{"compound": "MgZnPbCrO6", "space_group": "R3, rhombohedral", "method": "PET-OMat-S (machine-learned potential)", "remark": "doubtful: this method may have relaxed the cell to another structure than the given one; without LO-TO splitting", "maximum zone-center phonon frequency (no LO-TO splitting) [cm^-1]": 617}
{"compound": "MgIn2SnAs4", "space_group": "Aem2, orthorhombic", "method": "r²SCAN", "electron effective mass m* [m0]": 0.04}
{"compound": "Ge2Ga2Se5", "space_group": "P-3m1", "method": "vdW-DF-C09", "ΔE_f [eV per atom]": -0.41}
{"compound": "LuAu2", "space_group": "P6/mmm, hexagonal", "method": "OFR2", "atomic volume [Å3/atom]": 20.0}
{"compound": "Rh5CoAl6", "space_group": "Cmmm, orthorhombic", "method": "PBEsol", "lowest zone-center optical phonon frequency (negative if imaginary) [cm^-1]": 140.4}
{"compound": "AgAuCaO2", "space_group": "C2/c, monoclinic", "method": "WC", "remark": "doubtful: it includes the strain energy of another functional's geometry", "ΔE_f [eV per atom]": -1.23}
{"compound": "Ga6As5Sb", "space_group": "P3m1", "method": "GFN1-xTB (tight binding)", "compression modulus [GPa]": 56}
{"compound": "ZrNb3C2P2", "space_group": "P3m1", "method": "r²SCAN+rVV10+SOC", "ΔE_f [eV per atom]": -1.04}
{"compound": "MnNi6Ga", "space_group": "P4/mmm, tetragonal", "system": "-2.4% uniaxial strain along [001]", "method": "SevenNet-0 (machine-learned potential)", "strain energy per atom [meV atom⁻¹]": 1.460, "uniaxial stress σ (positive in tension) [GPa]": -1.669}
{"compound": "WIr2Co", "space_group": "Ama2, orthorhombic", "method": "SevenNet-0 (machine-learned potential)", "polycrystalline shear modulus in the Voigt-Reuss-Hill approximation [GPa]": 83.37, "E_Hill [GPa]": 228.3, "Poisson's ratio (Voigt–Reuss–Hill average)": 0.369, "longitudinal wave speed c_L in a polycrystal [km/s]": 4.630, "polycrystalline transverse sound velocity [km/s]": 2.110, "elastic-constant Debye temperature T_D [K]": 294.5}
{"compound": "Cs3OsO4", "space_group": "I4/mmm, tetragonal", "method": "SCAN", "density of states within about 0.2 eV of the Fermi energy [states/eV per atom]": 0.656, "near-E_F spin polarization [%]": 100, "largest atomic spin magnetic moment [μB]": 0.657}
{"compound": "Sr2NiReO6", "space_group": "Fm-3m, cubic", "method": "PBEsol", "atomic volume [Å3/atom]": 12.0, "observed": "Sr2NiReO6 (I4/m): volume 12.17 Å³/atom (diffraction)"}
{"compound": "Hg6Se4TeS", "space_group": "C222, orthorhombic", "method": "SevenNet-l3i5 (machine-learned potential)", "remark": "without LO-TO splitting", "maximum zone-center phonon frequency (no LO-TO splitting) [cm^-1]": 217}
{"compound": "NbRu2Al3", "space_group": "P4/mmm, tetragonal", "method": "rMS-RPBEl", "ΔE_f [eV per atom]": -0.58}
{"compound": "NbNiSi", "space_group": "Imma, orthorhombic", "method": "PBEsol", "density of states within about 0.2 eV of the Fermi energy [states/eV per atom]": 0.668}
{"compound": "Ni2CrTaO6", "space_group": "R3", "method": "HSE06", "magnetic moment [Bohr magnetons per atom]": 0.30}